{"compound": "Ga₄In₃P₇", "space_group": "R3m, rhombohedral", "method": "PET-OMAD-S+D3(BJ) (machine-learned potential)", "formation enthalpy [eV per atom]": -0.2}
{"compound": "MgZn5O6", "space_group": "C2/m", "method": "PBEsol", "formation enthalpy [eV per atom]": -1.6}
{"compound": "Al₂Cu₃Ti₅", "space_group": "P3m1, trigonal", "system": "neutral Al vacancy (site 1 of 2), 40-atom cell, from the pure elements", "method": "PBEsol", "ΔE_f [eV]": 2.2}
{"compound": "HfSi₄Ge₂C₇", "space_group": "Cm, monoclinic", "method": "GFN1-xTB (tight binding)", "electron band mass [m_e]": 0.72}
{"compound": "Cu₂Ag", "space_group": "I4/mmm, tetragonal", "method": "WC", "density of electronic states g(E) within roughly 0.2 eV on either side of the Fermi level [states/eV per atom]": 0.290, "average Fermi velocity [10⁵ m/s]": 10.26}
{"compound": "Lu8O8H5F3", "space_group": "R3m", "method": "SevenNet-l3i5 (machine-learned potential)", "formation enthalpy [eV per atom]": -2.9}
{"compound": "ScSeS", "space_group": "C2/m, monoclinic", "system": "(110) slab, 14.5 Å film", "method": "HSE06", "theoretical minimum direct band gap [eV]": 1.510}
{"compound": "InBaSb", "space_group": "Pnma, orthorhombic", "system": "(001) slab, 9.9 Å film", "method": "WC", "remark": "doubtful: it includes the strain energy of another functional's geometry", "γ_surf [J/m2]": 0.5}
{"compound": "CaMgLa4Se5S", "space_group": "Pm", "method": "r2SCAN", "formation enthalpy [eV per atom]": -2.1}
{"compound": "Ru₅Cr", "space_group": "Cm, monoclinic", "method": "PBEsol", "cell parameter a [Å]": 9.604, "cell length b [Å]": 2.676, "unit-cell parameter c [Å]": 6.257, "D_calc [g/cm³]": 11.85, "mean nearest-neighbour (NN) spacing [Å]": 2.584, "β (conventional cell) [deg]": 103.6}
{"compound": "PdNb2S6", "space_group": "C2/m", "system": "Cl substituting for S (site 1 of 3), 1 in 18", "method": "r2SCAN", "density of electronic states g(E) within roughly 0.4 eV on either side of the Fermi level [states/eV per atom]": 0.174}
{"compound": "W₂VB₂", "space_group": "P4/mbm, tetragonal", "system": "Ga incorporated on the B sublattice, 1 in 12", "method": "PBEsol", "density of electronic states g(E) within roughly 0.4 eV on either side of the Fermi level [states/eV per atom]": 0.466}
{"compound": "Ni₃MgF₈", "space_group": "R3̄m, rhombohedral", "method": "PBEsol+SOC", "magnetic moment [μ_B/atom]": 0.5}
{"compound": "PdNb₈", "space_group": "Fmmm, orthorhombic", "system": "(001) slab, 6.9 Å film", "method": "r2SCAN", "density of electronic states g(E) within roughly 0.2 eV on either side of the Fermi level [states/eV per atom]": 1.255}
{"compound": "SrSbO2Cl", "space_group": "Cmcm", "method": "LDA", "Hill-averaged shear modulus G_H [GPa]": 31.63, "Young's modulus (Voigt–Reuss–Hill average) [GPa]": 81.28, "Voigt-Reuss-Hill Poisson ratio ν_VRH": 0.285, "aggregate compressional wave velocity V_P [km/s]": 4.524, "shear sound speed (polycrystalline) [km/s]": 2.480}
{"compound": "europium (Eu)", "space_group": "P6₃/mmc, hexagonal", "method": "PBEsol", "volume per atom [Å³ per atom]": 38, "measured": "Eu (Im-3m): volume 47.13 Å³/atom (5 K, diffraction)"}